Calculated properties

crystal, space group, case, theory, remark, result, experiment
Ca2YInSe5, "Cmc21, No. 36", -, PBEsol, -, heat of formation -1.5 eV/atom, -
CaBaTi2O6, Pmm2, -, r2SCAN+rVV10, doubtful: it includes the strain energy of another functional's geometry, heat of formation -3.5 eV/atom, -
YSc4InN6, C2/m, +1.6% biaxial strain in the (001) plane, PBEsol, -, harmonic mean of the directional hole effective masses 0.470 m₀; energy difference ΔE with respect to the unstrained lattice 7.894 meV atom⁻¹; mean biaxial stress (tension positive) 6.648 GPa, -
KLaZr2O6, P4/mmm, -, PBE, -, "crystallographic density Dx 5.284 g/cm³; mean distance to the closest neighbouring atom 2.238 Å; a-axis length 4.139 Å; ⟨dNN⟩ (Zr site, 6-fold coordination) 2.092 Å", -
CdSnSSe, "P4/mmm, No. 123", pressurized to 1 GPa, PBE, -, calculated electronic band gap 0.0 eV, -
WMoTe4, -, "sheet, -1.5% biaxial strain in its plane", PBE, -, vacuum work function 4.2 eV, -
SrCa3Hg2Sn2, P-4m2, +3% uniaxial strain along [001], PET-MAD-S 1.6 (machine-learned potential), -, average volume per atom 30 Å^3/atom, -
Ni3Cu4, "C2/m, No. 12", +1% [010] uniaxial strain, PBE, -, net magnetization 0.0 Bohr magnetons per atom, -
D022 tantalum trialuminide, -, pressurized to 8 GPa, vdW-DF-C09, -, average volume per atom 15 Å^3/atom, "TaAl3 (I4/mmm) at ambient pressure: volume 15.75 Å³/atom (293 K, diffraction)"
Li4Co3NiO8, "R-3m, No. 166", -, LDA, -, electronic DOS in a window of about ±0.4 eV centered on the Fermi energy 0.245 states/eV per atom; spin polarisation in the vicinity of the Fermi level 49.38 %; maximum local spin moment 0.782 μ_B, -
"inverse spinel iron(II,III) oxide", -, pressurized to 8 GPa, PBEsol, -, net magnetization 0.6 Bohr magnetons per atom, "Fe3O4 (magnetite, Fd-3m) at ambient pressure: saturation moment per atom 0.586 μB (0 K)"
gamma-titanium aluminide, -, -, PBE+rVV10L, without LO-TO splitting, highest Γ-point phonon frequency 307 1/cm, -
CaPbF4, "R-3m, No. 166", -, PET-MAD-S 1.6 (machine-learned potential), -, elastic stiffness c44 33.91 GPa; Poisson's ratio from the Hill-averaged bulk and shear moduli 0.332; polycrystalline P-wave velocity 4.495 km s⁻¹; transverse acoustic velocity vT in polycrystalline form 2.256 km s⁻¹; Debye temperature from elastic constants 302.4 K, -
Cd3HgSe4, "Pm, No. 6", -, PBE, doubtful: it includes the strain energy of another functional's geometry, heat of formation -0.5 eV/atom, -
ScMgGe, "P63/mmc, No. 194", -, PBE, -, average volume per atom 19 Å^3/atom, -
NaScN2I2, "P4/mbm, No. 127", -, optB86b-vdW, doubtful: it includes the strain energy of another functional's geometry, heat of formation -1.0 eV/atom, -
cubic gallium antimonide, -, biaxially strained by +2% in the (001) plane, PBE, without LO-TO splitting, highest Γ-point phonon frequency 209 1/cm, "unstrained GaSb (zinc blende, F-43m): highest zone-centre phonon 225.6 cm⁻¹ (Raman scattering)"
CdZnSe2, "P3m1, No. 156", -, PBEsol, -, heat of formation -0.6 eV/atom, -
rock-salt LaAs, Fm-3m, at 2 GPa, PBEsol, without LO-TO splitting, highest Γ-point phonon frequency 138 1/cm, -
zirconium molybdate (ZrMo2O8), "P-3m1, No. 164", biaxially strained by -0.75% in the (0001) plane, PBE+D3(BJ), -, average volume per atom 16 Å^3/atom, unstrained ZrMo2O8 (C2/c): volume 13.00 Å³/atom (diffraction)
In3B5N8, "C2, No. 5", -, HSE06@PBE, -, calculated electronic band gap 3.2 eV, -
CaIrO3-type sodium magnesium fluoride, -, starting from the Cmcm structure, PBEsol, -, bulk modulus B 65 GPa, "bulk modulus 54 GPa (powder, high-pressure XRD equation of state extrapolated to zero pressure)"
CsFe2O3, "C2/m, No. 12", -, r2SCAN, -, net magnetization 0.2 Bohr magnetons per atom, -
Y2SSe2, "P-6m2, No. 187", -, revPBE, -, calculated minimum direct energy gap 1.738 eV, -